Q: What does WC give for wurtzite gallium(III) antimonide?
A: The bulk modulus B0 is 50 GPa.
When GaSb (F-43m) is measured, the bulk modulus is 56.5 GPa.

Task: estimate the PBE result for CuPt-ordered Ga₂PAs (R3m) (+2.4% [0001] uniaxial strain, lateral dimensions fixed).
Answer: mean NN distance 2.436 Å, shortest Ga–neighbor distance in the first coordination shell 2.423 Å and maximum distance from Ga to its first-shell neighbors 2.528 Å

Task: estimate the GLLB-SC result for GaPO₄ (gallium(III) phosphate) (I4̄).
Answer: calculated bandgap 8.5 eV
As measured, GaPO4 (P3121) has a band gap of 7.1 eV.

Q: What does PBE give for NiPtCoRu (Pmmm) (remark: doubtful)?
A: The ΔEf is 0.1 eV/atom.

Task: estimate the MACE-MPA-0 (machine-learned potential) result for WTi₃Si₂V₂ (Pm) (remark: doubtful).
Answer: minimum optical phonon frequency ω_min at the Γ point (imaginary modes negative) 72.71 cm-1

Task: estimate the PBE+U result for Fe₃SrO₄ (R3̄c).
Answer: net spin moment 0.0 μB per atom

Task: estimate the PBE+D3(BJ) result for PdS₂ (palladium disulfide) (Pbca) ((001) biaxial strain, ε = +2%).
Answer: lattice parameter along the a axis 5.620 Å, b-axis length 5.687 Å, unit-cell parameter c 6.690 Å, theoretical density 5.297 g/cm3, mean NN distance 2.166 Å and shortest Pd–neighbor distance in the first coordination shell 2.378 Å
Experimentally, PdS2 (Pbca) has a = 5.46, b = 5.541, c = 7.531 Å (powder, on the paper's own axes). Experimentally, unstrained PdS2 (Pbca) has a density of 4.75 g/cm³.

Task: estimate the r2SCAN result for PtAg₂F₆ (P3̄m1).
Answer: ε(0) 10

Task: estimate the PBE result for CuZnO₂ (P4/mmm).
Answer: mean atomic volume 10 Å³ per atom

Task: estimate the HSE06@PBE result for a 2D form of MoTe₂ (molybdenum(IV) telluride).
Answer: electron affinity χ 3.3 eV

Task: estimate the PBE result for ZrTi2GeO8 (P2) (+3% uniaxial strain along [010]).
Answer: total energy per atom referenced to zero strain 5.073 meV/atom and uniaxial stress (+ tensile, − compressive) 4.542 GPa

Task: estimate the PBE+D3(BJ) result for ReTaS₃Te (P3m1).
Answer: D(E) averaged from about 0.2 eV below to about 0.2 eV above EF 0.947 states/eV per atom